Simulation summary

In2CuS4 in I-4 by MACE-MPA-0 (machine-learned potential) → cell volume per atom 23.9 Å³/atom
Al2ZnB6 in P6/mmm by DFT (PBEsol) → cell volume per atom 8.6 Å³/atom
Zn4AlGaO7 in P63/mmc, -3% biaxial strain in the (0001) plane by r2SCAN meta-GGA → cell volume per atom 10.6 Å³/atom
TlF in Cmcm by r2SCAN+rVV10 → cell volume per atom 21.7 Å³/atom [experiment: TlF (Pma2): volume 21.63 Å³/atom (diffraction)]
MnIr2Al4 in R-3m by vdW-DF-cx → cell volume per atom 14.8 Å³/atom
ULi3O4 in I4/mmm by r2SCAN meta-GGA → cell volume per atom 10.4 Å³/atom
Cd6BeSe5Te2 in R3m by PET-MAD-S 1.6 (machine-learned potential) → cell volume per atom 28.8 Å³/atom
Bi2Zr3Sb in Cmcm, uniaxially strained by -3% along [010] by r2SCAN meta-GGA → cell volume per atom 24.4 Å³/atom
CuNi2NbTi in Ama2 by HSE06 hybrid DFT → cell volume per atom 13.7 Å³/atom
Ag5Lu in C2/m by HISS+SOC → cell volume per atom 19.2 Å³/atom
ordered K2LiAl0.5Ga0.5P2 in I222, under biaxial strain of +0.75% in the (001) plane by MACE-MPA-0+D3(BJ) (machine-learned potential) → cell volume per atom 22.3 Å³/atom
MoNb7 in P4/mmm by PET-MAD-S 1.6 (machine-learned potential) → cell volume per atom 17.9 Å³/atom
MgB2GeO6 in R-3 by MACE-MPA-0 (machine-learned potential) → cell volume per atom 9.0 Å³/atom
Ta7Ni in Im-3m by WC → cell volume per atom 16.8 Å³/atom
TaNiSr2O6 in Fm-3m by DFT (PBEsol) → cell volume per atom 11.9 Å³/atom
Nb2HfN in P4/nmm by HSE06 hybrid DFT → cell volume per atom 15.0 Å³/atom